DFT results

Compound	Symmetry	Theory	Remark	Result	expt.
rhombohedral YNaOS	R-3m	r2SCAN	-	hole effective mass m_h* harmonically averaged over directions 2.465 mₑ	-
tetragonal K2ZnGeO4	I-4	SevenNet-l3i5 (machine-learned potential)	without LO-TO splitting	maximum zone-center phonon frequency (no LO-TO splitting) 718 cm⁻¹	K2ZnGeO4 (Pca21): highest zone-centre phonon = 801.5 cm⁻¹ (powder, Raman)